crystal; symmetry; system; method; volume per atom [Å3/atom]; experiment
ZnMoO4; P2/c; -3% biaxial strain in the (100) plane; r2SCAN; 11; unstrained ZnMoO4 (P-1): volume 14.27 Å³/atom (diffraction)